First-principles data

| crystal | space group | case | measured | theory | remark | result |
|---|---|---|---|---|---|---|
| cubic AlF₃ | - | - | - | DFT (PBEsol) | - | mean electron effective mass 0.54 electron masses |
| MgZnSi₂As₄ | I4̄ | - | - | r2SCAN meta-GGA | - | mean electron effective mass 0.38 electron masses |
| intermetallic MnPtCo₆ | P4/mmm | +2.25% shear strain between [001] and [100] | - | DFT (PBEsol) | not the ground state | theoretical band gap 0.0 eV |
| W₂ReO₉ (tungsten rhenium oxide) | P3̄m1 | - | - | DFT (PBEsol) | doubtful | mean distance from the Re site to its 6 nearest neighbours 1.880 Å |
| intermetallic Co₁₀Pd₅Ni | Pm | - | - | SevenNet-0 (machine-learned potential) | - | formation energy 0.1 eV per atom |
| intermetallic CoAu₂InBi | P3m1 | on the lattice of CoAu2InSb | - | DFT (PBE) | - | net magnetic moment 0.3 μB per atom |
| Mg₃S₂Te | P3m1 | - | - | r2SCAN meta-GGA | - | mean electron effective mass 0.26 electron masses |
| InTe (indium telluride) | P6̄m2 | -1.5% biaxial strain in the (0001) plane | unstrained InTe (tetragonal TlSe-type, I4/mcm): band gap = 0.4 eV (77 K, scanning tunnelling spectroscopy) | PBE0 | - | theoretical band gap 1.7 eV |
| intermetallic Au₃CuSn₄ | P2/m | - | - | DFT (PBEsol) | - | volume 21 Å³ per atom |
| HfSSe | - | sheet | - | GLLB-SC | - | theoretical smallest direct gap 1.699 eV |
| Sn3C2Si | Cm | - | - | r2SCAN meta-GGA | - | formation energy 0.7 eV per atom |
| Ge₃Si₃N₈ | R3 | - | - | PET-OMAD-S (machine-learned potential) | - | formation energy -0.6 eV per atom |
| intermetallic Ni₂Cu₃Al₃ | P4mm | at 10 GPa | - | DFT (PBEsol) | - | change in volume -5.794 % |
| KNaI₂ (potassium sodium iodide) | R3̄m | -3% biaxial strain in the (0001) plane | - | DFT (PBEsol) | - | energy relative to the unstrained cell 4.962 meV/atom; mean in-plane stress, positive in tension -0.675 GPa |
| CdCrSSe | R3m | - | - | r2SCAN meta-GGA | - | net magnetic moment 0.0 μB per atom |
| Ni₂GeSi | Pmc2₁ | - | - | PET-MAD-S 1.6 (machine-learned potential) | - | volume 13 Å³ per atom |
| CuInSe2 | P-4m2 | +3% uniaxial strain along [001] | - | PBE+D3(BJ) | - | lowest optical phonon at the zone centre (negative if imaginary) 48.34 cm⁻¹ |
| In₂NSb | P3m1 | - | - | DFT (PBE) | - | formation energy 0.3 eV per atom |
| M'-type YTaO₄ | - | -2.4% biaxial strain in the (001) plane | unstrained YTaO4 (P2/c): volume = 12.22 Å³/atom (diffraction) | DFT (PBEsol) | - | volume 12 Å³ per atom |
| Li₅TaSe₅ (lithium tantalum selenide) | C2/m | - | - | MACE-MPA-0 (machine-learned potential) | - | lowest optical phonon at the zone centre (negative if imaginary) -69.71 cm⁻¹ |
| Al₂TaNbO₈ (aluminum tantalum niobium oxide) | Cm | - | - | DFT (PBEsol) | - | hole mass (harmonic mean over directions) 2.779 m_e |
| C15 ZrZn₂ | - | - | - | PET-OMat-S (machine-learned potential) | without LO-TO splitting | highest zone-center phonon frequency 261 cm⁻¹ |
| InSc₂AlN₄ (indium scandium aluminum nitride) | P4̄m2 | -0.75% biaxial strain in the (001) plane | - | DFT (PBEsol) | - | lattice constant a 3.370 Å; lattice constant c 9.491 Å; density 4.432 g/cm³; mean distance to the nearest neighbour 2.036 Å; shortest distance from In to its first shell of neighbours 2.148 Å; longest distance from In to its first shell of neighbours 2.148 Å |
| GeSe | - | isolated sheet, +2.25% uniaxial strain along a shortest lattice vector, other dimensions held | - | r2SCAN meta-GGA | - | electron affinity 3.5 eV |